Simulation summary

Task: estimate the DFT (LDA) result for Co3Ir (Pm-3m) (remark: doubtful: it includes the strain energy of another functional's geometry).
Answer: energy of mixing from Ir and Co in the Fm-3m structure 25.93 meV/atom

Task: estimate the DFT-r2SCAN result for an oxygen-on-nitrogen substitution in hexagonal WN (tungsten mononitride) (P63mc, #186) (1 out of 18) (remark: doubtful: it includes the strain energy of another functional's geometry).
Answer: substitution energy -1.95 eV

Q: What does DFT-r2SCAN give for Ta4NbVC4 (C2/m)?
A: The energy of formation is -0.68 eV per atom.

Task: estimate the PBE+D3(BJ) result for tetragonal bismuth chloride oxide.
Answer: volume 18.6 Å³ per atom
When BiOCl (P4/nmm) is measured, the volume is 18.59 Å³/atom (diffraction).

Task: estimate the optB86b-vdW result for a neutral Ga-on-Te antisite in Zr2GaBiTe2 (P-4m2) (24-atom cell).
Answer: density of states within about 0.4 eV of the Fermi level 0.339 states/eV per atom

Q: What does r²SCAN+rVV10 give for monoclinic CrPS4 (chromium thiophosphate) (C2/m, #12)?
A: The net moment is 0.50 μB per atom.

Q: What does HSE06@PBE give for tetragonal Ca1 Na5 P3 Sr1 (I-4m2, #119)?
A: The theoretical band gap is 1.27 eV.

Q: What does DFT-PBEsol give for neutral boron on the silicon site in tetragonal B1 Li1 O4 Si1 (I-4, #82) (periodic cell with 35 atoms)?
A: The mean outward shift of the defect site's first shell of neighbours is -0.153 Å and the largest shift of a host atom is 0.158 Å.

Task: estimate the PBE0 result for TiSi3C4 (Pmm2).
Answer: theoretical widest gap near the Fermi level 2.884 eV and theoretical gap between filled and empty levels 2.884 eV

Task: estimate the HSE06@PBE result for tetragonal Ge1 N4 Si2 (I-42d, #122).
Answer: theoretical band gap 4.83 eV

Q: What does DFT-PBE give for monoclinic Al3 Ga2 In1 N6 (Cm, #8)?
A: The lattice constant a is 16.87 Å, the lattice constant b is 3.222 Å, the lattice constant c is 5.221 Å, the density is 4.906 g/cm³, the mean distance to the nearest neighbour is 1.933 Å and the β of the conventional cell is 90.06 °.

Q: What does DFT-PBE give for C11b niobium disilicide?
A: The density of states within about 0.2 eV of the Fermi level is 0.314 states/eV per atom and the mean Fermi velocity is 6.737 10⁵ m/s.

Q: What does PBEsol+D3(BJ) give for the (010) surface of monoclinic Mg2 S3 Te3 Zn4 (Cm, #8) (film 6.2 angstroms in thickness)?
A: The ionization potential is 5.88 eV.

Task: estimate the DFT-PBEsol result for the (11-20) surface of TiO (P-6m2) (5.6 Å film).
Answer: density of states within about 0.2 eV of the Fermi level 0.974 states/eV per atom

Task: estimate the DFT-PBEsol result for a 2D form of Ge3 S1 Sb6 Se2 Te9.
Answer: energy of formation -0.12 eV per atom

Task: estimate the PET-MAD-S 1.6 (machine-learned potential) result for the (11-20) surface of rhombohedral ordered PbS0.5Se0.5 (R-3m, #166) (film 4.3 angstroms in thickness).
Answer: surface energy 0.22 J/m²

Q: What does DFT-PBEsol give for monoclinic Au2 Pd1 Pt12 (C2/m, #12)?
A: The energy of formation is 0.01 eV per atom.

Q: What does DFT-r2SCAN give for the (010) surface of orthorhombic TiSi (titanium monosilicide) (Cmmm, #65) (film 12.3 angstroms in thickness)?
A: The theoretical band gap is 0.00 eV.
Experiment gives bulk TiSi (Pnma) a band gap of 0 eV (metallic, no gap).

Q: What does PBE+D3(BJ) give for orthorhombic ordered Na0.5Li0.5Ba2.5Ca0.5N (Amm2, #38) (remark: doubtful: it includes the strain energy of another functional's geometry)?
A: The energy of mixing from NaLiBa6N2 and NaLiCa6N2 in the P-6m2 structure is 10.54 meV/atom.

Task: estimate the DFT-PBE result for the (11-20) surface of TaVN2 (P-6m2) (4.3 Å film).
Answer: density of states within about 0.2 eV of the Fermi level 1.028 states/eV per atom

Q: What does SevenNet-l3i5 (machine-learned potential) give for RuNiGe2 (P21)?
A: The energy of formation is -0.29 eV per atom.

Task: estimate the r²SCAN+D3(BJ) result for a 2D form of 3R-MoSSe (3 ML).
Answer: mean distance to the nearest neighbour 2.446 Å, height between the outermost atoms 15.92 Å and mean spacing of the layers 6.357 Å

Task: estimate the DFT-PBE result for a (100) thin film of Au1 Rb1 S1 (~10 Å thick).
Answer: electron affinity 2.22 eV

Task: estimate the DFT-PBEsol result for Ti substituting for Nb (site 2 of 2) in LaYNb2O8 (C2) (1 in 4).
Answer: net spin moment of the cell 0.926 μB and largest spin moment on one atom 0.118 μB

Q: What does DFT-PBE give for the (001) surface of rock-salt scandium phosphide (film 8.0 angstroms in thickness)?
A: The density of states within about 0.2 eV of the Fermi level is 0.111 states/eV per atom.

Task: estimate the DFT-PBE result for Y2Sc3AlN6 (Pmmm).
Answer: density 4.771 g/cm³, mean distance to the nearest neighbour 2.265 Å, lattice constant a 3.255 Å, lattice constant b 4.638 Å, lattice constant c 9.770 Å and mean distance from Sc to its 6 nearest neighbours 2.308 Å

Q: What does MACE-MPA-0 (machine-learned potential) give for zircon-type scandium arsenate (I41/amd, #141)?
A: The energy of formation is -2.40 eV per atom.

Task: estimate the PBEsol+U result for the (11-20) surface of trigonal Cu2 In1 O4 Sc1 (P-3m1, #164) (film 8.1 angstroms in thickness) (remark: doubtful: it includes the strain energy of another functional's geometry).
Answer: surface energy 1.02 J/m²

Task: estimate the WC result for monoclinic Cd2 Hg3 Te6 Zn1 (Cm, #8) (remark: doubtful: it includes the strain energy of another functional's geometry).
Answer: energy of formation -0.21 eV per atom

Q: What does DFT-r2SCAN give for the (110) surface of cubic Co1 Fe1 (Pm-3m, #221) (film 7.9 angstroms in thickness) (remark: doubtful: it includes the strain energy of another functional's geometry)?
A: The surface energy is 2.67 J/m².

Task: estimate the DFT-PBEsol result for the (001) surface of rock-salt rubidium chloride (film 13.1 angstroms in thickness).
Answer: electron affinity 1.25 eV
Experimentally, RbCl (Fm-3m) has an electron affinity of 0.5 eV (film, photoelectric yield with synchrotron radiation).

Q: What does DFT-r2SCAN give for the (010) surface of monoclinic Al2 Ni3 Sb2 (Cm, #8) (film 5.9 angstroms in thickness)?
A: The work function is 4.79 eV.